DFT results

- RbRhS2 (R3m, #160): HSE06 theoretical E_g (direct) 2.425 eV, hole conductivity effective mass (directional harmonic mean) 1.253 m0
- ordered Mg0.25Zn0.75S0.75Se0.25 (Cm, #8): evGW0@r2SCAN theoretical E_g (direct) 3.750 eV
- C28H22O2S4 (P21/c, #14), at 0.5 GPa: LDA theoretical E_g (direct) 1.227 eV
- Ag6SeO6 (R-3, #148), on the lattice of Ag6TeO6: EV93 (remark: doubtful: the gap is so narrow that the bands may be crossed or inverted) theoretical E_g (direct) 0.474 eV
- tetragonal BTO: MN15 theoretical E_g (direct) 5.458 eV, 50th-percentile optical transition energy 10.61 eV [experiment: smallest direct gap 3.05 eV (298 K, optical absorption)]
- YVSe4 (I41/a, #88): r2SCANh theoretical E_g (direct) 0.923 eV
- Sr5Bi2OTe (P4/mmm, #123), on the lattice of Sr5Bi2OSe: LDA (remark: doubtful: the result may owe much to the strain of another method's geometry) theoretical E_g (direct) 0.696 eV
- Cs2CaPbBr6 (Fm-3m, #225): B3LYP theoretical E_g (direct) 4.993 eV
- Sr4MgSe5 (I4/mmm, #139): r²SCAN theoretical E_g (direct) 2.471 eV
- HgTlN3O6 (R3, #146): HSE06 theoretical E_g (direct) 3.660 eV
- sulphur (P3221, #154), +1.5% uniaxial strain along [0001], other dimensions held: LDA theoretical E_g (direct) 2.152 eV
- kesterite Cu2ZnGeTe4: r²SCAN (remark: doubtful: the gap is so narrow that the bands may be crossed or inverted) theoretical E_g (direct) 0.182 eV
- LuInSe2 (R-3m, #166): r²SCAN theoretical E_g (direct) 1.902 eV
- ordered Ge0.5Si3.5C (Cm, #8): HSE06 (remark: doubtful) theoretical E_g (direct) 0.812 eV
- BaSrNH (Cm): HSE06@PBE theoretical E_g (direct) 2.891 eV
- trigonal GST-147: SCAN+rVV10 (remark: doubtful: the gap is so narrow that the bands may be crossed or inverted) theoretical E_g (direct) 0.080 eV
- CdSiS (P3m1): vdW-DF-cx theoretical E_g (direct) 0.806 eV
- BaSnF6 (Fm-3m), -0.8% biaxial strain in the (111) plane: B3LYP theoretical E_g (direct) 8.291 eV
- C2Sb2O6S2 (C2/c, #15), at 6 GPa: rVV10 theoretical E_g (direct) 1.423 eV
- ordered Sn0.25Si0.75SbS (P1, #1), on the lattice of SnSi3As4S4: r2SCAN+D3(BJ) theoretical E_g (direct) 0.698 eV
- strontium indate (R-3m, #166): M08-HX theoretical E_g (direct) 4.915 eV [experiment: SrIn2O4 (orthorhombic, Pnma): band gap 3.67 eV (powder, diffuse reflectance)]
- Sn2S3Se, sheet: HSE06 theoretical E_g (direct) 2.024 eV, hole conductivity effective mass (directional harmonic mean) 0.341 m0
- ordered WSe1.25Te0.75 (Cm, #8): r2SCAN+D3(BJ) theoretical E_g (direct) 1.189 eV
- ZrSiO4 (I41/amd), +1% biaxial strain in the (110) plane: HSE06 theoretical E_g (direct) 6.769 eV, E(ε) − E(0) 2.118 meV/atom, average of the two in-plane principal stresses (tension taken as positive) 3.328 GPa
- Ba3Sn2O7 (Cmmm, #65), -2.4% biaxial strain in the (100) plane: HSE06 theoretical E_g (direct) 3.767 eV
- CuAl3As2Te2 (P-4m2, #115): HSE06 theoretical E_g (direct) 1.617 eV
- C12H16CdN2S8 (C2/m, #12), +1.6% biaxial strain in the (010) plane: LDA theoretical E_g (direct) 1.274 eV
- KAlSe2 (I-42d, #122), at 4 GPa: LDA theoretical E_g (direct) 2.555 eV
- Cu2ZnGeS4 (Ama2), -3% biaxial strain in the (001) plane, other dimensions held: optB88-vdW theoretical E_g (direct) 0.599 eV [experiment: unstrained Cu2ZnGeS4 (Pmn21): smallest direct gap 2.38 eV (300 K, electrolyte electroreflectance)]
- Si5Ge4Sn (Imm2), at 6 GPa: HSE06 theoretical E_g (direct) 0.549 eV
- Na2AlF5 (Immm), on the lattice of Ag2AlF5: HSE06 theoretical E_g (direct) 8.701 eV
- lead(II,IV) oxide (Pbam, #55), -0.5% biaxial strain in the (001) plane: PBEsol theoretical E_g (direct) 1.546 eV